{"formula": "trigonal Al5GaP6", "sg": "P31m", "case": "biaxial ε∥ = +1.6%, (0001) plane", "xc": "r²SCAN+D3(BJ)-ATM", "calculated band gap [eV]": 2.04}
{"formula": "rhombohedral ferric fluoride", "case": "biaxial ε∥ = +3%, (0001) plane", "xc": "LDA", "remark": "doubtful: it relaxed to a cell whose proportions differ from the given one's by over 8%", "highest zone-center phonon frequency of the computed cell [cm⁻¹]": 690.0, "maximum local spin moment [Bohr magnetons]": 4.089, "energy difference ΔE with respect to the unstrained lattice [meV per atom]": 73.87, "average of the two in-plane principal stresses (tension taken as positive) [GPa]": -9.358, "expt.": "unstrained FeF3 (rhombohedral, R-3c): ordered moment = 4.45 μB (for Fe, neutron diffraction)"}
{"formula": "cubic Cd4TeS3", "sg": "P-43m", "case": "+2.4% [111] uniaxial strain", "xc": "r2SCAN", "average volume per atom [A^3/atom]": 27.9}
{"formula": "tetragonal BaAuTeF", "sg": "P4/nmm", "xc": "PBE+D3(BJ)", "E_form [eV per atom]": -1.89}
{"formula": "orthorhombic Si2CN4", "sg": "Aea2", "case": "biaxial ε∥ = -2%, (001) plane", "xc": "PET-OMAD-S (machine-learned potential)", "average volume per atom [A^3/atom]": 12.9}
{"formula": "rhombohedral BiInS3", "sg": "R3c", "xc": "PET-OMAD-S (machine-learned potential)", "remark": "without LO-TO splitting", "highest optical phonon frequency at Γ [cm⁻¹]": 302}
{"formula": "spiroffite-type Co2Te3O8", "xc": "PBE+U", "lattice parameter a [Å]": 12.88, "lattice constant b [Å]": 5.283, "length of lattice vector c [Å]": 11.73, "conventional-cell β [degrees]": 98.90, "expt.": "a = 12.69, b = 5.211, c = 11.632 Å (single crystal, single-crystal X-ray diffraction, on the paper's own axes)"}
{"formula": "orthorhombic trilithium vanadate (Li3VO4)", "sg": "Pmn2_1", "case": "-0.8% [010] uniaxial strain", "xc": "SevenNet-0 (machine-learned potential)", "average volume per atom [A^3/atom]": 11.1, "expt.": "unstrained Li3VO4 (Pmn21): volume = 10.65 Å³/atom (diffraction)"}
{"formula": "hexagonal Na2NF", "sg": "P-6m2", "case": "external pressure of 5 GPa", "xc": "PBEsol", "average volume per atom [A^3/atom]": 12.8}
{"formula": "rhombohedral ScIn2AlO6", "sg": "R3", "case": "+1% [1-100] uniaxial strain", "xc": "PBEsol", "lattice parameter a [Å]": 5.310, "length of lattice vector c [Å]": 13.95, "mass per unit volume [g cm⁻³]": 5.856, "avg. NN distance rNN [Å]": 1.986, "distance from indium to the closest atom in its first coordination shell [Å]": 2.111, "longest In bond length in the first coordination shell [Å]": 2.303}
{"formula": "TaNbO5", "sg": "Pm", "case": "-2% biaxial strain in the (001) plane", "xc": "r2SCAN", "remark": "doubtful", "harmonic mean of the directional hole effective masses [m0]": 2.232}
{"formula": "monoclinic In4Ga2N3As3", "sg": "Cm", "xc": "PET-MAD-S 1.6 (machine-learned potential)", "remark": "without LO-TO splitting", "highest optical phonon frequency at Γ [cm⁻¹]": 514}
{"formula": "w-boron nitride", "sg": "P6_3mc", "case": "+2% [1-100] uniaxial strain", "xc": "GFN1-xTB (tight binding)", "average volume per atom [A^3/atom]": 6.0, "expt.": "unstrained BN (F-43m): volume = 5.91 Å³/atom (diffraction)"}
{"formula": "rhombohedral MgCaO2", "sg": "R-3m", "case": "biaxial ε∥ = -1%, (11-20) plane", "xc": "PBEsol", "calculated lowest direct bandgap [eV]": 4.418}
{"formula": "hexagonal Ni7Al2Pb2", "sg": "P-6m2", "case": "constrained to the Ni7Al2Ge2 lattice", "xc": "PBEsol", "calculated band gap [eV]": 0.00}
{"formula": "trigonal TiMo2ReS8", "sg": "P3m1", "xc": "PBE+D3(BJ)", "net magnetic moment μ [μ_B/atom]": 0.03}
{"formula": "orthorhombic TiVSi4", "sg": "Amm2", "case": "-1.5% [001] uniaxial strain", "xc": "PBE", "lattice parameter a [Å]": 3.585, "lattice constant b [Å]": 3.503, "length of lattice vector c [Å]": 13.06, "mass per unit volume [g cm⁻³]": 4.274, "avg. NN distance rNN [Å]": 2.492, "distance from silicon to the closest atom in its first coordination shell [Å]": 2.403}
{"formula": "SnGe3Te4", "sg": "R3m", "xc": "WC", "calculated band gap [eV]": 0.00}
{"formula": "monoclinic SnSiO4", "sg": "P2_1", "case": "+3.6% uniaxial deformation along [100], cell otherwise fixed", "xc": "r2SCAN", "calculated band gap [eV]": 3.06}
{"formula": "tetragonal BaSn2P2", "sg": "I4/mmm", "case": "constrained to the BaZn2P2 lattice", "xc": "PW91", "electronic DOS in a window of about ±0.2 eV centered on the Fermi energy [states/eV per atom]": 0.346}
{"formula": "tetragonal SrTiO3", "sg": "I4/mcm", "case": "-0.75% biaxial strain in the (001) plane", "xc": "PBEsol", "energy difference ΔE with respect to the unstrained lattice [meV per atom]": 1.525, "average of the two in-plane principal stresses (tension taken as positive) [GPa]": -2.508}
{"formula": "layered perovskite rubidium lanthanum tantalate", "case": "biaxial ε∥ = +2%, (110) plane", "xc": "PBEsol", "average volume per atom [A^3/atom]": 15.7}
{"formula": "monoclinic hafnium(IV) sulfide (HfS2)", "sg": "P2_1/c", "xc": "HSE06@PBE", "calculated lowest direct bandgap [eV]": 2.125}
{"formula": "cubic hafnium(IV) oxide", "sg": "Fm-3m", "case": "external pressure of 9 GPa", "xc": "GW (G0W0@PBEsol)", "calculated band gap [eV]": 5.44, "expt.": "HfO2 (phase not stated) at ambient pressure: band gap = 5.8 eV (approximate)"}
{"formula": "NiCr2Mn2Ge4", "sg": "Cmce", "xc": "PBE", "average volume per atom [A^3/atom]": 14.3}
{"formula": "hexagonal Cs2RbNi3F9", "sg": "P6_3/mmc", "xc": "PBE+U", "lattice parameter a [Å]": 6.063, "length of lattice vector c [Å]": 14.62}
{"formula": "tetragonal RuCoPtSi6", "sg": "I4mm", "xc": "MACE-MPA-0 (machine-learned potential)", "VRH shear modulus G [GPa]": 24.83, "VRH Young's modulus [GPa]": 70.72, "C11 [GPa]": 186.1, "C12 [GPa]": 117.6, "C13 [GPa]": 158.0, "C33 [GPa]": 203.5}
{"formula": "Hf2ZrNb3N6", "sg": "P3m1", "xc": "PBE", "remark": "doubtful: it includes the strain energy of another functional's geometry", "E_form [eV per atom]": -1.45}
{"formula": "tetragonal Sr2HfNbO6", "sg": "P4/mmm", "xc": "PBE", "average volume per atom [A^3/atom]": 13.8}
{"formula": "Al3PAs2", "sg": "P3m1", "xc": "GFN1-xTB (tight binding)", "remark": "without LO-TO splitting", "highest optical phonon frequency at Γ [cm⁻¹]": 429}
{"formula": "NaSbSeTe", "case": "sheet, εxx = +2.4%, other strain components zero, x ∥ shortest lattice vector", "xc": "HSEsol", "calculated lowest direct bandgap [eV]": 0.499}
{"formula": "hexagonal RePt9", "sg": "P-6m2", "case": "external pressure of 6 GPa", "xc": "LDA", "volumetric change [%]": -1.868}